Calculated properties

Within WC, galena (lead sulfide) [No. 225] is found to have a volume of 26.0 Å³/atom. When PbS (Fm-3m) is measured, the volume is 25.91 Å³/atom (150 K, diffraction). MoAg₂Cu [No. 139] (fixed MoRh₂Cu cell) was studied in optB86b-vdW, where its density of states within about 0.2 eV of the Fermi level equals 0.905 states/eV per atom and its mean Fermi velocity equals 2.396 10⁵ m/s. Within DFT-LDA, Sc₂InYN₄ [No. 10] (remark: without LO-TO splitting) is found to have a highest zone-center phonon frequency of 628 cm-1. PtIrAl₂ [No. 119] was studied in r2SCAN+rVV10, where its resistivity times mean free path, ρλ (in the basal plane) equals 10.81 10⁻¹⁶ Ω m² and its resistivity times mean free path, ρλ (along c) equals 11.96 10⁻¹⁶ Ω m².